| Crystal | Symmetry | Theory | Average volume per atom [Å³ per atom] | experiment |
|---|---|---|---|---|
| HfZrTi2Pd4Cu4Al4 | I-42m | PET-MAD-S 1.6 (machine-learned potential) | 15 | - |
| ordered Pb4MgTe2.5S0.5Se2 | Amm2 | DFT-HSE06 | 31 | - |
| ordered Na0.25Li0.75CaTlSn | P-43m | PET-MAD-S 1.6 (machine-learned potential) | 26 | - |
| TiNb3Ni4 | I4mm | PET-OMat-S (machine-learned potential) | 14 | - |
| Ta5W3 | R32 | SG4 | 17 | - |
| Ag2CuAu3I8 | C2 | SevenNet-l3i5 (machine-learned potential) | 40 | - |
| AgAuSn8 | C222 | PET-OMAD-S (machine-learned potential) | 25 | - |
| Mn9SiGe2 | P-3m1 | SOGGA11 | 13 | - |
| Zn2Ag3 | C2/m | DFT-r2SCAN | 16 | - |
| YGaCl4 | C2/m | r²SCAN+rVV10 | 29 | - |
| Y2Mg3SiGe | P-1 | DFT-r2SCAN | 22 | - |
| SnGeSSe | P21/m | r²SCAN+rVV10 | 24 | - |
| ordered Ti2Ta0.5Nb0.5P | Amm2 | N12 | 15 | - |
| Ti3Pd3SiGe2 | P-62m | mBEEF | 15 | - |
| Ge3Se5O | P1 | DFT-PBEsol | 24 | - |
| In3AlAs2Sb2 | P3m1 | DFT-r2SCAN | 30 | - |
| CdHgSSe | Cm | Stillinger-Weber (force field) | 26 | - |
| spinel ZnSc2Se4 | - | PET-MAD-S 1.6 (machine-learned potential) | 24 | - |
| Fe6CoPt2Ni | P4mm | SevenNet-l3i5 (machine-learned potential) | 13 | - |
| ordered Sr0.5Ca0.5ZrO3 | I-42m | TM | 14 | - |
| Zr2Ti2PdAu | I-4m2 | rMS-RPBEl | 19 | - |
| TiS3 | Cmcm | rVV10 | 19 | TiS3 (P21/m): volume 18.12 Å³/atom (293 K, diffraction) |
| Sr2CuSb | I4/mmm | optB88-vdW | 30 | - |
| ZrNb2Mo2 | Cmcm | r²SCAN+rVV10 | 18 | - |